DFT results

alpha-MgH2 (space group P42/mnm) by vdW-DF2 => volume 10 Å³ per atom [observed: volume 10.27 Å³/atom (diffraction)]